Calculated properties

We ran r²SCAN on K3Bi3Ti4V2O18 (P2) and found that its atomic volume is 13.2 Å3/atom.

We ran r2SCAN+rVV10 on orthorhombic FO4PSn (Pnma) and found that its atomic volume is 12.5 Å3/atom.

We ran r2SCAN+rVV10 on tetragonal MnPRb (P4/nmm) and found that its atomic volume is 24.1 Å3/atom.

We ran r²SCAN on hexagonal Co6MgSi6 (P6/mmm) and found that its atomic volume is 11.6 Å3/atom.

When hexagonal B6CrHg3Mo2P12 (P-62m) is calculated with HSE, the atomic volume is 14.5 Å3/atom.

When Ba4Al6O13 (P63mc) is calculated with r²SCAN, the atomic volume is 17.5 Å3/atom.

We ran r²SCAN on orthorhombic Cu4SrZn2 (Pnma) and found that its atomic volume is 15.7 Å3/atom.

We ran r²SCAN on hexagonal LiPdSb (P63/mmc) and found that its atomic volume is 17.8 Å3/atom.

We ran r2SCAN+rVV10 on rhombohedral Cl4In3Na (R3m) and found that its atomic volume is 27.4 Å3/atom.

When tetragonal Ge2Y (I41/amd) is calculated with GGA-PBEsol, the atomic volume is 21.1 Å3/atom.

We ran r²SCAN on orthorhombic Li2S3Ti (Fddd) and found that its atomic volume is 16.4 Å3/atom.

We ran r²SCAN on trigonal Al2O13Si2Ti3 (P31m) and found that its atomic volume is 11.0 Å3/atom.

We ran PBE0 on orthorhombic AcNbO6Zr (Pna21) and found that its atomic volume is 13.9 Å3/atom.

We ran optB86b-vdW on rhombohedral BiMg4Sb2Te (R-3m) and found that its atomic volume is 29.1 Å3/atom.

When orthorhombic H3LiYb (Pnma) is calculated with r²SCAN, the atomic volume is 10.0 Å3/atom.

When Ba4NiO5 (P4/nmm) is calculated with r2SCAN+U, the atomic volume is 18.7 Å3/atom.

We ran HSE on Cu2HgSiS4 (I-4) and found that its atomic volume is 19.6 Å3/atom.

When rhombohedral RbS2Sc (R-3m) is calculated with HSE, the atomic volume is 24.3 Å3/atom. Experiment gives RbS2Sc (R-3m) a volume of 23.98 Å³/atom (293 K, diffraction).

We ran r²SCAN on monoclinic GeRh8Si2Zn (Pm) and found that its atomic volume is 13.4 Å3/atom.

We ran HSE on Li2MgHfNb2W3O18 (P3) and found that its atomic volume is 11.9 Å3/atom.

We ran r²SCAN on TaPtGa (F-43m) and found that its atomic volume is 18.2 Å3/atom.

We ran HSE06+D3 on tetragonal AuCdCuSiTe4 (I-4) and found that its atomic volume is 28.1 Å3/atom.

We ran r2SCAN+U on Ag2TiO3 (Cmcm) and found that its atomic volume is 16.1 Å3/atom. When Ag2TiO3 (C2/c) is measured, the volume is 13.18 Å³/atom (diffraction).

When rhombohedral InRhS3 (R3c) is calculated with r2SCAN+rVV10, the atomic volume is 18.7 Å3/atom.

We ran r²SCAN on tetragonal Ge9K4Sn12Zn2 (P42/mmc) and found that its atomic volume is 28.7 Å3/atom.

We ran r2SCANh on HgSn2As2 (Pnnm) and found that its atomic volume is 28.2 Å3/atom.

We ran r²SCAN on Mg2PdH4 (Pnma) (no spin) and found that its atomic volume is 10.2 Å3/atom.

When rutile GeO2 (P42/mnm) is calculated with HSE, the atomic volume is 9.3 Å3/atom. In the lab, it shows a volume of 9.20 Å³/atom (diffraction).

We ran r²SCAN on LiVSe2 (P63/mmc) and found that its atomic volume is 17.9 Å3/atom.

When monoclinic Ac2MoO6Sr (P21/c) is calculated with r²SCAN, the atomic volume is 15.6 Å3/atom.

When rhombohedral Ca2Hf2N3O (R-3m) is calculated with r²SCAN, the atomic volume is 12.8 Å3/atom.

We ran r²SCAN on tetragonal CoGa11Sc3 (P4/mmm) and found that its atomic volume is 16.4 Å3/atom.